Calculated properties

[DFT-PBE] MgO2 [Fm-3m]: volume per atom = 10.2 A^3/atom
[DFT-PBEsol] TaNb4N5 [Cm], -3% uniaxial strain along [001]: volume per atom = 10.5 A^3/atom
[DFT-PBE] CoPtNi2Si4 [Pm], +0.8% uniaxial strain along [100]: volume per atom = 12.9 A^3/atom
[PBE+U] MgCr3O7 [R-3]: volume per atom = 11.5 A^3/atom
[MACE-MPA-0 (machine-learned potential)] NiAs-type NiS, started as P63/mmc: volume per atom = 13.5 A^3/atom [experiment: volume = 13.71 Å³/atom (300 K, diffraction)]
[PET-OMat-S (machine-learned potential)] Pt3S4 [Fd-3m]: volume per atom = 18.2 A^3/atom
[DFT-PBEsol] TaCr2MoN4 [Pmm2]: volume per atom = 9.1 A^3/atom
[DFT-PBEsol] Ga5N2As3 [C2], -3% biaxial strain in the (100) plane: volume per atom = 16.7 A^3/atom